Simulation summary

Calculations on Pt(O2)F6 (space group P-1) with r2SCAN meta-GGA yield a mean atomic volume of 14.1 Å³ per atom. When Pt(O2)F6 (Ia-3) is measured, the volume is 14.02 Å³/atom (diffraction). Calculations on Li2Mg(CO3)2 (space group R3) (no spin) with HSE06 hybrid DFT yield a theoretical band gap of 5.96 eV. With r²SCAN, harmonic, we obtain for spinel ZnCo2S4 a minimum optical phonon frequency at q = 0 (r2SCAN, imaginary given as negative) of 132 cm^-1, a highest zone-centre mode frequency from r²SCAN, neglecting LO–TO splitting of 419 cm^-1, a DFT (r2SCAN) frequency of the lowest-lying period-doubling lattice mode (imaginary taken as negative) of 85 cm^-1, a r2SCAN imaginary soft-mode frequency (most negative value, 0 if none) of 0 cm^-1, an upper limit of the r2SCAN phonon spectrum of 419 cm^-1 and an average phonon frequency (r2SCAN) of 275 cm^-1. With r2SCAN meta-GGA, we obtain for K2HfS3 (space group C2/m) a magnetization M of 0.00 μB per atom. Calculations on MnFe2O4 (space group Pmma) with r2SCAN meta-GGA yield a mean atomic volume of 10.7 Å³ per atom. As measured, MnFe2O4 (Fd-3m) has a volume of 10.96 Å³/atom (diffraction). Calculations on Na2YBiS4 (space group C2) with HSE06 with spin-orbit coupling yield a theoretical band gap of 0.56 eV. Calculations on NbIrGe (space group Pnma) with DFT (PBE) yield a bulk elastic modulus of 224 GPa. Calculations on ThP (space group Fm-3m) with r2SCAN meta-GGA yield a G of 58 GPa and a modulus of elasticity of 149 GPa.